Crystal	Symmetry	Case	Functional	Remark	Result	experiment
tetragonal Ba2TaSnO6	#123	1 + 1 superlattice	DFT (r2SCAN)	doubtful	density of states within about 0.4 eV of the Fermi level 0.126 states/eV per atom	-
trigonal HfTiTa2Nb2C6	#156	1 + 1 superlattice	revPBE	doubtful: it includes the strain energy of another functional's geometry	formation energy -0.7 eV/atom	-
rhombohedral InGaSbBi	#160	2 + 2 superlattice	DFT (PBEsol)	-	density 6.446 g/cm³; mean distance to the nearest neighbour 2.751 Å; lattice constant a 4.546 Å; lattice constant c 44.49 Å; mean distance from In to its 4 nearest neighbours 2.836 Å; mean distance from Ga to its 4 nearest neighbours 2.735 Å	-
monoclinic Cd2Hg2Zn2Se3S3	#6	1 + 1 superlattice	DFT (PBE)	-	formation energy -0.5 eV/atom	-
hexagonal LaYGe4	#191	1 + 1 superlattice	DFT (r2SCAN)	-	formation energy -0.6 eV/atom	-
trigonal Hg2TeSe	#156	4 + 4 superlattice	DFT (PBE)	-	volume 34 Å³/atom	-
Sc2V2AlGaAs2	Pm	1 + 1 superlattice	DFT (PBEsol)	-	volume 16 Å³/atom	-
WSSe	-	two-dimensional crystal, two layers, parallel, Se over W	LDA+SOC	doubtful	electron affinity 5.1 eV	-
InScSTe2	-	two-dimensional crystal, two layers, parallel, S over In	PBE+D3(BJ)	-	calculated smallest direct gap 1.036 eV	-
HfSeTe	-	two-dimensional crystal, two layers, parallel, Te over Se	DFT-LDA	-	density of states within about 0.2 eV of the Fermi level 0.213 states/eV per atom	-
rhombohedral ScInGaAlO6	#146	2 + 2 superlattice	vdW-DF-cx	doubtful	hole mass (harmonic mean over directions) 5.138 m_e	-
BiSbSTe2	-	two-dimensional crystal, two layers, parallel, Te over Te	r2SCAN+D3(BJ)	-	lattice constant a 4.195 Å; mean distance to the nearest neighbour 2.926 Å; height between the outermost atoms 17.24 Å; spacing of the two layers' centres 10.04 Å	-
cubic tantalum	#229	-	DFT-LDA	-	volume 17 Å³/atom	volume = 18.06 Å³/atom (diffraction)
orthorhombic Fe2CoAu	#47	-	DFT (PBE)	-	volume 13 Å³/atom	-
hexagonal TiWSe4	#187	-	DFT-LDA	-	density of states within about 0.4 eV of the Fermi level 0.337 states/eV per atom	-
monoclinic Sc2Ta2AuAg	#8	-	SevenNet-0 (machine-learned potential)	-	shear modulus (Hill average) 29.78 GPa; Young's modulus (Hill average) 82.35 GPa; highest zone-centre vibration of the computed cell 227.1 cm⁻¹	-
trigonal MoWN2	#156	4 + 4 superlattice	PET-OMat-S (machine-learned potential)	-	formation energy -0.4 eV/atom	-
orthorhombic MgZnHgTe3	#44	-	DFT (r2SCAN)	-	formation energy -0.6 eV/atom	-
orthorhombic TiSnO4	#65	1 + 1 superlattice	DFT (PBE)	-	volume 12 Å³/atom	-
cubic silica	#227	-	GLLB-SC	doubtful	hole mass (harmonic mean over directions) 1.407 m_e	-
cubic Sr4TeSe3	#221	-	revTPSS	-	mean electron effective mass 0.37 m_e	-
hexagonal NbSiC2	#186	-	revTPSS	-	density of states within about 0.4 eV of the Fermi level 0.388 states/eV per atom	-
orthorhombic BeBrCl	#55	1 + 1 superlattice	PBE+D3(BJ)	-	mean electron effective mass 0.47 m_e	-
orthorhombic ZnCdTi2C2Se2	#25	1 + 1 superlattice	DFT (PBE)	-	formation energy -0.1 eV/atom	-